Calculated properties

Calculations on modderite (cobalt monoarsenide) with r2SCAN+rVV10 yield a magnetic moment of 0.17 μB/atom.
Calculations on a 2D slab of Bi₂FeSe₄ (#166) (1L) with rev-vdW-DF2 yield a magnetic moment of 0.57 μB/atom.
Calculations on CrFe2Al (Fm-3m) with DFT (PBEsol) yield a magnetic moment of 0.24 μB/atom. In experiments on it, the saturation moment per atom is 0.3952 μB (2 K, SQUID).
Calculations on IrMoO₄ (#14) with TPSS yield a magnetic moment of 0.17 μB/atom.
With LDA (VWN), we obtain for a 2D slab of CdCl2-type nickelous iodide (1L) (remark: not the ground state) a magnetic moment of 0.65 μB/atom.
Calculations on Au₂Ti (#139) with DFT (PBEsol) yield a magnetic moment of 0.10 μB/atom.
With DFT (PBE), we obtain for the (010) face of HfO₄V (#7) (film 4.9 angstroms in thickness) a magnetic moment of 0.17 μB/atom.
With DFT (PBE), we obtain for L10 PdNi (P4/mmm) a magnetic moment of 0.53 μB/atom.
With DFT (PBEsol), we obtain for the (110) face of CoTi (#221) (film 16.6 angstroms in thickness) (remark: doubtful) a magnetic moment of 0.17 μB/atom.
Calculations on MgCdCr4Se8 (F-43m) with r2SCAN0 yield a magnetic moment of 0.86 μB/atom.
With DFT (PBE), we obtain for the (112̄0) face of CrSb₂Ti (#164) (film 6.1 angstroms in thickness) a magnetic moment of 0.76 μB/atom.
With DFT (PBEsol), we obtain for the (110) face of L21 InMnNi₂ (film 4.3 angstroms in thickness) a magnetic moment of 1.15 μB/atom.